Computed values

## Ta3Hf2C5 [C2/m], same cell size and shape as Ta3Ti2C5
GGA-PBE results
DOS within ~0.2 eV of EF: 0.252 states/eV per atom

## CuZrN2 [R-3m]
GGA-PBE results
volume: 11 Å3/atom

## ZrO2 [Pca2_1], biaxially strained by -1.2% in the (100) plane
GGA-PBE results
electron effective mass: 1.27 m₀

## Ba2BiNbO6 [P4/mmm], same cell size and shape as Sr2BiNbO6
DFT-LDA results
DOS within ~0.2 eV of EF: 0.116 states/eV per atom

## huntite-type LaFe3B4O12
GGA-PBEsol results
remark: not the ground state
lattice parameter a: 9.652 Å
c-axis lattice parameter: 7.600 Å
density ρ: 4.400 g/cm3
mean distance to the closest neighbouring atom: 1.519 Å
lab value: a = 9.592, c = 7.597 Å (diffraction)

## Mg2CdZn3O6 [Cm]
GGA-PBE results
remark: doubtful: it includes the strain energy of another functional's geometry
heat of formation: -1.8 eV/atom

## rutile RuO2, biaxially strained by +2.4% in the (001) plane
r2SCAN meta-GGA results
DOS within ~0.2 eV of EF: 0.584 states/eV per atom

## alpha-MgH2 [P42/mnm], at 4 GPa
GGA-PBE results
volume: 10 Å3/atom
lab value: MgH2 (P42/mnm) at ambient pressure: volume = 10.27 Å³/atom (diffraction)

## hexagonal ReB2 [P63/mmc], +2% uniaxial strain along [1-100], other dimensions held
GGA-PBEsol results
remark: without LO-TO splitting
highest-frequency Γ mode without LO–TO splitting: 785 cm^-1

## ordered CuIn0.5Al0.5O2 [P-3m1]
SevenNet-l3i5+D3(BJ) (machine-learned potential) results
volume: 12 Å3/atom

## Pt3TeSe5 [P3m1]
PBE+D3(BJ) results
lattice parameter a: 3.823 Å
c-axis lattice parameter: 14.49 Å
density ρ: 10.03 g/cm3
mean distance to the closest neighbouring atom: 2.554 Å
shortest Pt–neighbor distance in the first coordination shell: 2.538 Å
longest center-to-vertex distance in the Pt coordination polyhedron: 2.627 Å

## InB3N2As2 [Pmm2]
DFT-LDA results
volume: 14 Å3/atom

## rock-salt LiBr [Fm-3m], external pressure of 6 GPa
r2SCAN meta-GGA results
temperature of fusion (T_fus): 1635 K
lab value: LiBr (Fm-3m) at ambient pressure: melting point = 820.15 K

## M'-YTaO4 [P2/c], -0.8% biaxial strain in the (001) plane
GGA-PBE results
hole effective mass (harmonic mean over directions): 1.984 m₀
energy difference ΔE with respect to the unstrained lattice: 1.351 meV atom⁻¹
mean in-plane stress σ∥ (positive = tensile): -1.938 GPa

## ordered LiFeP0.5As0.5 [P4mm], biaxially strained by +1% in the (110) plane
r2SCAN meta-GGA results
DOS within ~0.2 eV of EF: 0.523 states/eV per atom

## InGaBi2 [R3m], +0.8% biaxial strain in the (0001) plane
DFT-LDA results
volume: 34 Å3/atom

## YHf2Zr [Pmm2], +3.6% axial strain in the [001] direction
GGA-PBE results
DOS within ~0.2 eV of EF: 0.910 states/eV per atom
Fermi-surface average of vF: 2.727 10⁵ m/s
energy difference ΔE with respect to the unstrained lattice: 10.96 meV atom⁻¹
uniaxial stress (tension positive): 3.785 GPa

## Ti4NbN5 [R-3m], -1.5% axial strain in the [0001] direction
SevenNet-0 (machine-learned potential) results
energy difference ΔE with respect to the unstrained lattice: 1.326 meV atom⁻¹
uniaxial stress (tension positive): -2.866 GPa

## brannerite-type CdV2O6, biaxially strained by +2% in the (010) plane
PET-OMat-S (machine-learned potential) results
volume: 13 Å3/atom
lab value: unstrained CdV2O6 (C2/m): volume = 12.01 Å³/atom (diffraction)

## ordered Sn0.5Ge0.25Si0.25 [P3m1], biaxially strained by -0.75% in the (0001) plane
GGA-PBE results
lowest zone-centre optic mode frequency (negative when imaginary): 39.14 cm^-1

## SnGe [Imm2]
GGA-PBE results
volume: 30 Å3/atom

## NiCdInZn [P4mm]
MACE-MPA-0 (machine-learned potential) results
remark: without LO-TO splitting
highest-frequency Γ mode without LO–TO splitting: 168 cm^-1

## TlPO3 [P-421c], +1% uniaxial strain along [001]
SevenNet-l3i5 (machine-learned potential) results
volume: 18 Å3/atom

## InAl2N3 [Cc], +1.5% biaxial strain in (010), no Poisson relaxation
PET-MAD-S 1.6 (machine-learned potential) results
energy difference ΔE with respect to the unstrained lattice: 6.938 meV atom⁻¹
mean in-plane stress σ∥ (positive = tensile): 6.071 GPa